{"formula": "NaHg₂InS₄", "sg": "I4̄2m", "xc": "r2SCAN+rVV10", "density [g/cm³]": 5.35, "energy above competing phases [meV/atom]": 71, "cohesive energy [eV/atom]": 2.81}
{"formula": "KLiZnGeP₄", "sg": "I4̄", "xc": "DFT (r2SCAN)", "formation energy [eV per atom]": -0.43}
{"formula": "Ca₄ZnO₅", "sg": "I4", "xc": "r2SCANh", "static dielectric constant": 20.4}
{"formula": "Er5Rh2Te2", "sg": "Cmce", "xc": "r2SCAN+rVV10", "volume [Å³ per atom]": 24.9}
{"formula": "ordered HfTa₀.₅Nb₀.₅C₂", "sg": "R3̄m", "xc": "DFT (r2SCAN)", "bulk modulus [GPa]": 286}
{"formula": "Ag₃VTe₄ (100)", "sg": "P4̄3m", "xc": "DFT (r2SCAN)", "ionization energy [eV]": 4.34}
{"formula": "Cr2Zr2TiO12", "sg": "Pbcn", "xc": "hybrid DFT (HSE06)", "computed least direct gap [eV]": 3.33}
{"formula": "LiNi5O6", "sg": "C2/m", "case": "(131) surface", "xc": "DFT (r2SCAN)", "ionization energy [eV]": 4.81}
{"formula": "Li₅Ga₁₁Sb₆SiSe₉S₃", "sg": "P1", "xc": "G0W0 from r2SCAN (with r2SCAN's spin-orbit coupling added)", "computed least direct gap by G0W0 with spin-orbit coupling [eV]": 2.09, "computed excess of the least direct gap over the band gap by G0W0 with spin-orbit coupling [eV]": 0.00}
{"formula": "Mg7Be8GaS16", "sg": "P2", "xc": "r2SCANh", "volume [Å³ per atom]": 18.2}
{"formula": "corundum-type Mg4Ta2O9", "sg": "P-3c1", "xc": "hybrid DFT (HSE06)", "computed least direct gap [eV]": 5.98}
{"formula": "NiSi2", "sg": "Fm-3m", "xc": "DFT (LDA)", "magnetic moment [μB per atom]": 0.00}
{"formula": "AgNi₄O₈ (321)", "sg": "I4/m", "xc": "DFT (r2SCAN)", "surface energy [J/m²]": 1.40}
{"formula": "K₂YScSe₄", "sg": "P2/m", "xc": "hybrid DFT (HSE06)", "formation energy [eV per atom]": -1.89}
{"formula": "Y2ThSiON4", "sg": "I4/mcm", "case": "gap: HSE06, wavelength: 589, thickness: 500", "xc": "r2SCAN with independent particles and HSE06's gap", "spread of the onset of absorption between polarisations [eV]": 0.48, "absorption coefficient at 589 nm [per μm]": 0.00, "limiting solar efficiency of a film 500 nm thick [%]": 1.9, "electronic permittivity by independent particles": 6.29, "Abbe number": 18.6}
{"formula": "HgCd₃Zn₂Te₂Se₄", "sg": "P4̄m2", "xc": "G0W0 from r2SCAN (with r2SCAN's spin-orbit coupling added)", "computed excess of the least direct gap over the band gap by G0W0 with spin-orbit coupling [eV]": 0.00}
{"formula": "LiSr₂Mg₂AlN₄", "sg": "P1", "xc": "DFT (r2SCAN)", "volume [Å³ per atom]": 13.5}
{"formula": "La₂FeO₄", "sg": "I4/mmm", "xc": "DFT (r2SCAN)", "largest atomic moment [μB]": 3.29, "magnetisation [T]": 0.00, "lead of parallel spins over the best other order [meV per magnetic atom]": -138}
{"formula": "Cs2HgRu(CN)6", "sg": "Fm-3m", "xc": "DFT (r2SCAN)", "magnetic moment [μB per atom]": 0.00}
{"formula": "Er5OsGe3", "sg": "P63/mcm", "xc": "DFT (r2SCAN)", "bulk modulus [GPa]": 78}
{"formula": "PbSb₂Te₄", "sg": "R3̄m", "xc": "r2SCAN+rVV10", "formation energy [eV per atom]": -0.23}
{"formula": "nickel metavanadate (NiV₂O₆)", "sg": "P2/m", "xc": "r2SCAN+U", "volume [Å³ per atom]": 11.9, "measured": "NiV2O6 (P-1): volume 10.88 Å³/atom (diffraction)"}
{"formula": "Ga₂₄RhB₇N₃₂", "sg": "P1", "xc": "hybrid DFT (HSE06)", "computed band gap [eV]": 1.68}
{"formula": "K₃W₂O₇", "sg": "I4/mmm", "xc": "DFT (r2SCAN)", "magnetic moment [μB per atom]": 0.00}